DFT results

YOI (yttrium oxyiodide) (P4/nmm, tetragonal), in the unit cell of LaOI / PBE+D3(BJ) / mean nearest-neighbour (NN) spacing 2.688 Å / ⟨dNN⟩ (Y site, 4-fold coordination) 2.294 Å
YLuAl2O6 (P-3m1), -0.8% biaxial strain in the (0001) plane / PBE (remark: doubtful) / electron band mass 0.38 m_e
WMoSe4, two-dimensional crystal / PBEsol / conduction band minimum below the vacuum level 3.7 eV
WMo (Cmmm, orthorhombic), (100) in-plane biaxial strain of -2% / LDA (VWN) / mean density of states in a window of roughly ±0.2 eV centred on EF 0.542 states/eV per atom
SnSiO4 (P2, monoclinic), uniaxial [010] strain of -0.75% / PBEsol (remark: doubtful) / hole effective mass (harmonic mean over directions) 5.091 m_e
TiCoCu2 (P4mm, tetragonal) / MACE-MPA-0 (machine-learned potential) / Hill shear modulus 39.28 GPa / Hill-averaged Young's modulus 108.8 GPa / C11 176.3 GPa / C12 164.9 GPa / C13 127.1 GPa / C33 235.7 GPa
NbCl5 (niobium pentachloride) (I4/m, tetragonal) / PBE (remark: doubtful: it includes the strain energy of another functional's geometry) / heat of formation -1.2 eV per atom; vs experiment: NbCl5 (C2/m): formation enthalpy = -1.377 eV/atom (298 K)
AlB4N3Sb2 (Cm, monoclinic) / r2SCAN+D3(BJ) / V/N 15 Å³/atom
hexagonal lanthanum oxysulfide, uniaxial [0001] strain of +1.2% / HSE06@PBE / calculated lowest direct band-gap energy E_dir 4.761 eV
cubic gallium phosphide / PBE+SOC / V/N 21 Å³/atom; vs experiment: volume = 20.24 Å³/atom (diffraction)
BaSrHfZrO6 (P4/nmm) / SevenNet-l3i5 (machine-learned potential) / heat of formation -3.3 eV per atom
zinc-blende GaN (F-43m), +2.4% biaxial strain in the (001) plane / PBEsol / lowest q = 0 optical phonon frequency ν_opt (minus sign if imaginary) 507.6 cm⁻¹ / orientationally averaged electronic relative permittivity εr,∞ 6.114; vs experiment: unstrained GaN (zincblende, F-43m): electronic permittivity = 5.3 (300 K)
InGaN2 (P3m1, trigonal), biaxially strained by +2% in the (10-10) plane, cell otherwise fixed / optB88-vdW / strain-induced change in total energy 11.53 meV/atom / ⟨σ∥⟩ (tension positive) 6.077 GPa
AgCu2In (F-43m, cubic) / PET-OMat-S (machine-learned potential) / C11 93.43 GPa / C12 97.12 GPa / C44 39.35 GPa
cubic STO (Pm-3m, cubic), (001) in-plane biaxial strain of -0.75% / PBEsol / V/N 12 Å³/atom; vs experiment: unstrained SrTiO3 (Pm-3m): volume = 11.91 Å³/atom (diffraction)
ZrSiO4 (zirconium silicate) (P2/c, monoclinic), at 8 GPa / PBE / electron band mass 1.55 m_e
GaAl3Sb2As2 (Pm, monoclinic) / PBEsol / lowest q = 0 optical phonon frequency ν_opt (minus sign if imaginary) 47.58 cm⁻¹
LiAgF2 (R-3m), -1% uniaxial strain along [1-100] / PBE+D3(BJ) (remark: doubtful) / hole effective mass (harmonic mean over directions) 1.103 m_e
Si3Ge5 (P-43m, cubic) / PBE (remark: without LO-TO splitting) / top zone-centre optical mode 390 cm⁻¹
layered LiCoO2 (R-3m) / SevenNet-0 (machine-learned potential) (remark: without LO-TO splitting) / top zone-centre optical mode 503 cm⁻¹; vs experiment: highest zone-centre phonon = 595 cm⁻¹ (rhombohedral layered, Raman spectroscopy)
ZrSi3O8 (Immm, orthorhombic) / MACE-MPA-0 (machine-learned potential) / heat of formation -2.8 eV per atom
MnS (manganese(II) sulfide) (P63/mmc, hexagonal), at 7.5 GPa / TPSS / magnetic moment 0.0 μB per atom
Ba4ZrTiSn2O12 (I4/mmm, tetragonal), (100) in-plane biaxial strain of -1% / PBEsol / unit cell dimension c 16.23 Å / D_calc 6.782 g/cm3 / mean nearest-neighbour (NN) spacing 2.190 Å / distance from titanium to the closest atom in its first coordination shell 1.960 Å / longest Ti–neighbour distance in the first coordination sphere 1.993 Å / (100) out-of-plane strain 0.643 %
LaY5Al2O12 (Cm, monoclinic), +1.12% shear, axes [001] and [010] / r2SCAN / strain-induced change in total energy 0.324 meV/atom / shear stress τ 0.655 GPa